Simulation summary

Compound  Symmetry  Case  Functional  Remark  Result  experiment
AuGe2In3Sr3  P-62m  -  DFT-PBEsol  without LO-TO splitting  ω_max(Γ) 154 cm-1  -
Ag2LaSi2  I4/mmm  (100)-oriented surface, 4.3 Å film  DFT (r2SCAN)  -  D(E) averaged from about 0.2 eV below to about 0.2 eV above EF 0.417 states/eV per atom  -
Al4CoCu2  C2/m  (001)-oriented surface, 8.0 Å film  r²SCAN+rVV10  -  work function φ 4.09 eV  -
A15 GaNb3  Pm-3n  -  DFT-PBEsol  -  cell volume per atom 16.7 Å³/atom  volume 17.21 Å³/atom (diffraction)
SrPtGa  P-6m2  Hg substituting for Ga, 1 in 8  hybrid DFT (HSE06)  doubtful: it includes the strain energy of another functional's geometry  substitutional energy 0.42 eV  -
Ca3PdIn3Sn2  P-62m  -  hybrid DFT (HSE06)  -  D(E) averaged from about 0.2 eV below to about 0.2 eV above EF 0.228 states/eV per atom  -
BiGdNi  F-43m  neutral O_i, 24-atom cell, from the pure elements  hybrid DFT (HSE06)  doubtful: it includes the strain energy of another functional's geometry  defect formation energy -1.11 eV  -
Co3FePd2  P3m1  (11-20)-oriented surface, 6.5 Å film  HSEsol  -  magnetic moment per atom 1.67 μB/atom  -
HfMoPdTi  P4mm  neutral Hf_Pd, 32-atom cell  MS-PBEl  -  D(E) averaged from about 0.4 eV below to about 0.4 eV above EF 0.727 states/eV per atom  -
Hf2AlN MAX phase  P63/mmc  neutral N-on-Al antisite, 32-atom cell  r²SCAN+SOC  -  D(E) averaged from about 0.4 eV below to about 0.4 eV above EF 0.350 states/eV per atom  -
Ge2La3Pt4  C2/m  (110)-oriented surface, 8.0 Å film  BEEF-vdW  doubtful: it includes the strain energy of another functional's geometry  specific surface energy 1.14 J/m^2  -
ScRhAu2  P4/mmm  Lu substituting for Sc, 1 in 8  HISS  -  D(E) averaged from about 0.4 eV below to about 0.4 eV above EF 0.129 states/eV per atom  -
Pt8Ag  P-31m  (0001) surface, 20.4 Å film  DFT-PBEsol  -  specific surface energy 1.76 J/m^2  -
α-O4TeV  P21/c  Ta_V, 1 in 8  r²SCANh  -  calculated largest energy gap near the Fermi level 1.744 eV; calculated HOMO-LUMO gap 1.744 eV; M_tot per cell 8 Bohr magnetons; maximum site-projected spin moment 1.620 Bohr magnetons  -
Al2BaSi2  I4/mmm  (101)-oriented surface, 4.0 Å film  hybrid DFT (HSE06)  doubtful  calculated minimum direct band gap 0.454 eV  -
ordered Mg0.8Zn0.2Rh  P4/mmm  (110)-oriented surface, 8.7 Å film  hybrid DFT (HSE06)  -  calculated Eg 0.00 eV  -